tetragonal AuLa<sub>2</sub>LiO<sub>2</sub>S<sub>2</sub> in P-4m2; HSE06; computed smallest direct gap: 2.435 eV
monoclinic Ni<sub>2</sub>Pt<sub>3</sub> in C2/m; PET-OMat-S (machine-learned potential); atomic volume: 13.8 Å³ per atom
hexagonal alumina in P6<sub>3</sub>/mmc, under 12 GPa pressure; PET-OMat-S (machine-learned potential); average κ<sub>L</sub> at 300 K: 21.66 W m-1 K-1; lattice thermal conductivity perpendicular to the c axis at 300 K: 21.49 W m-1 K-1; phonon thermal conductivity along the c-axis at 300 K: 21.99 W m-1 K-1; mean κ<sub>lat</sub> of the monoisotopic crystal at T = 300 K: 21.68 W m-1 K-1; vs expt.: Al2O3 (corundum, R-3c) at ambient pressure: thermal conductivity 0.3 W/(cm K) (in the basal plane, 298 K); Al2O3 (hexagonal, R-3c) at ambient pressure: thermal conductivity 30 W/(m K); Al2O3 (sapphire, R-3c) at ambient pressure: thermal conductivity 35 W/(m K) (single crystal, along c, 311 K, high vacuum apparatus)
monoclinic Al<sub>2</sub>ScYN<sub>4</sub> in C2/m; HSE06; computed smallest direct gap: 2.847 eV
θ-Al2Cu in I4/mcm; optB86b-vdW; formation enthalpy: -0.16 eV/atom; vs expt.: formation enthalpy -40.2 kJ/mol (θ)
monoclinic SnSr<sub>2</sub>I<sub>6</sub> in C2/m; LDA; formation enthalpy: -1.81 eV/atom
tetragonal tristrontium aluminate in I4/mmm; optPBE-vdW; CBM effective mass: 0.54 m₀
bct silicon in I4/mmm; r²SCAN+rVV10; atomic volume: 21.1 Å³ per atom; vs expt.: Si (Fd-3m): volume 20.02 Å³/atom (diffraction)
Nb2CoNi5 in C222; PBEsol; polycrystalline longitudinal elastic wave velocity v<sub>l</sub>: 6.267 km s⁻¹; S-wave velocity of the polycrystalline material: 3.240 km s⁻¹; Debye temperature from elastic constants: 473.3 K
trigonal ZrCu<sub>2</sub>P<sub>2</sub> in P-3m1, under uniaxial strain of +1.5% in the [0001] direction; LDA (remark: without LO-TO splitting); top zone-centre optical mode: 359 cm^-1
zinc-blende beryllium sulfide in F-43m, +1% equibiaxial strain in (110); PBEsol; atomic volume: 14.4 Å³ per atom
monoclinic Ge<sub>7</sub>C in Pm; r2SCAN; cell length a: 6.288 Å; unit-cell edge length b: 3.802 Å; lattice constant c: 6.625 Å; density: 5.456 g/cm^3; average nearest-neighbor distance ⟨d<sub>NN</sub>⟩: 2.232 Å; lattice parameter β (conventional cell): 90.25 deg
cubic indium phosphate in F-43m; LDA; computed smallest direct gap: 3.368 eV
triclinic Sn<sub>4</sub>Zn<sub>3</sub>MgAs<sub>8</sub> in P1; r2SCAN; formation enthalpy: -0.29 eV/atom
cubic PbSr<sub>2</sub> in Fm-3m; PBEsol; hole effective mass (harmonic mean over directions): 0.422 m₀; polycrystalline shear modulus in the Voigt-Reuss-Hill approximation: 15.19 GPa; Hill-averaged Young's modulus: 37.86 GPa; single-crystal elastic constant C11: 51.41 GPa; single-crystal elastic constant C12: 11.62 GPa
Cs2AgBr in R3m; B3PW91; computed E<sub>g</sub>: 2.37 eV
trigonal Cd<sub>2</sub>MgO<sub>3</sub> in P-3m1, -0.75% equibiaxial strain in (0001); HSE06; computed smallest direct gap: 2.081 eV
monoclinic Au<sub>4</sub>Tl<sub>2</sub>KRbTe<sub>4</sub> in C2/m; HISS; atomic volume: 31.6 Å³ per atom
tetragonal SnCdNa<sub>2</sub>S<sub>4</sub> in I-4, shear strain of +3.38% between the [110] and [001] directions; r2SCAN (remark: without LO-TO splitting); top zone-centre optical mode: 350 cm^-1
trigonal VZr<sub>5</sub>C<sub>6</sub> in P-3m1, lattice parameters set to Ta<sub>5</sub>VC<sub>6</sub> values; r2SCAN; density of states within about 0.4 eV of the Fermi energy: 0.234 states/eV per atom
rhombohedral Cu<sub>4</sub>CaP<sub>2</sub> in R-3m, -0.5% equibiaxial strain in (0001); PBEsol; minimum optical phonon frequency ω<sub>min</sub> at the Γ point (imaginary modes negative): 97.44 cm^-1
Sc2VAlN in P4/mmm; r2SCAN; magnetic moment per atom: 0.36 Bohr magnetons per atom
Ti3Al in I4/mmm; CHGNet 0.3.0 (machine-learned potential); atomic volume: 16.9 Å³ per atom; vs expt.: Ti3Al (P63/mmc): volume 16.72 Å³/atom (300 K, diffraction)
triclinic Sn<sub>2</sub>Hf<sub>2</sub>Te<sub>5</sub>S<sub>3</sub> in P1; BEEF-vdW; density of states within about 0.4 eV of the Fermi energy: 0.124 states/eV per atom
hexagonal HgMg<sub>5</sub>O<sub>6</sub> in P-6m2; SevenNet-0 (machine-learned potential); single-crystal elastic constant C44: 58.32 GPa; ν<sub>VRH</sub>: 0.361
trigonal Ga<sub>2</sub>In<sub>2</sub>Sb<sub>3</sub>As in P3m1, ε<sub>biax</sub> = +3% in the (0001) plane, all other strains zero; MS-PBEl; density of states within about 0.2 eV of the Fermi energy: 0.090 states/eV per atom; average of the two in-plane principal stresses (tension taken as positive): 2.817 GPa
orthorhombic nitrous oxide in Pnma, under 1 GPa pressure; PET-OMAD-S+D3(BJ) (machine-learned potential) (remark: without LO-TO splitting); top zone-centre optical mode: 2345 cm^-1
NbNi2 in Immm; r2SCAN; S-wave velocity of the polycrystalline material: 2.088 km s⁻¹; Debye temperature from elastic constants: 299.5 K
rhombohedral Al<sub>3</sub>Ga<sub>4</sub>Sb<sub>4</sub>As<sub>3</sub> in R3m; PBEsol; formation enthalpy: -0.21 eV/atom
HfTiMoPd in P4mm; r²SCAN+SOC; density of states within about 0.2 eV of the Fermi energy: 0.629 states/eV per atom; ⟨v<sub>F</sub>⟩: 3.881 10⁵ m/s
B2 RuTi in Pm-3m, shear strain of +4.5% between the [001] and [110] directions; vdW-DF2 (remark: without LO-TO splitting); top zone-centre optical mode: 212 cm^-1
hexagonal YBa<sub>3</sub> in P-6m2; HSE06; computed E<sub>g</sub>: 0.00 eV